DFT results

[r²SCAN+rVV10] osmium(III) chloride (OsCl3) [R-3m]: net magnetic moment μ = 0.00 μ_B/atom
[r2SCAN] MnPdPtGa [I-4m2]: net magnetic moment μ = 0.00 μ_B/atom
[r²SCAN+U] trirutile-type manganese(II) antimonate: net magnetic moment μ = 0.00 μ_B/atom [experimental value: MnSb2O6 (trigonal chiral layered, P321): saturation moment per atom = 0.5444 μB (powder, in a saturating field, 2.4 K, pulsed-field magnetisation)]
[r2SCAN] KNiUS4 [P2_1/m]: net magnetic moment μ = 0.00 μ_B/atom
[r2SCAN] Rb3CaCu2F9 [P-3m1]: net magnetic moment μ = 0.13 μ_B/atom
[r2SCAN] CoMn3N4 [I-42m]: net magnetic moment μ = 1.00 μ_B/atom
[r2SCAN] Cu2ZnO4 [Pbcm]: net magnetic moment μ = 0.00 μ_B/atom
[r2SCAN] BaYb(CN2)Cl2 [Cm]: net magnetic moment μ = 0.00 μ_B/atom
[r²SCAN+U] CoFe5(PO4)6 [R3]: net magnetic moment μ = 0.03 μ_B/atom
[r2SCAN] MnRh5Ir2 [I4/mmm]: net magnetic moment μ = 0.39 μ_B/atom
[r2SCAN] Cr3Ir7 [C2/m]: net magnetic moment μ = 0.00 μ_B/atom
[r2SCAN] YBiPuO2 [I4mm]: net magnetic moment μ = 0.97 μ_B/atom
[r2SCAN] iron monoboride (FeB) [Cmcm]: net magnetic moment μ = 0.96 μ_B/atom [experimental value: FeB (beta-FeB type, Pnma): saturation moment per atom = 0.55 μB (4 K, magnetometry)]
[r2SCAN] Sc6NpO12 [R-3]: net magnetic moment μ = 0.05 μ_B/atom
[r2SCAN] NiRh6Ir [P4/mmm]: net magnetic moment μ = 0.00 μ_B/atom
[r2SCAN] Ti2Au3Zn [P-3m1]: net magnetic moment μ = 0.25 μ_B/atom
[r2SCAN] TiCoIn [P-62m]: net magnetic moment μ = 0.05 μ_B/atom
[r2SCAN] Ti2Fe2RhPtAl2 [P-4m2]: net magnetic moment μ = 0.03 μ_B/atom
[r2SCAN] Na3ReF8 [I4/mmm]: net magnetic moment μ = 0.00 μ_B/atom
[r2SCAN] Ca3MgZn [Pm-3m]: net magnetic moment μ = 0.13 μ_B/atom
[r2SCAN] Hf2CrAl [P4/mmm]: net magnetic moment μ = 0.18 μ_B/atom
[r²SCAN+U] Cs2NpF7 [C2/c]: net magnetic moment μ = 0.20 μ_B/atom
[r2SCAN] Ba2CaOsO6 [Fm-3m]: net magnetic moment μ = 0.20 μ_B/atom
[r²SCAN+rVV10] uranium monoantimonide (USb) [R-3m]: net magnetic moment μ = 1.45 μ_B/atom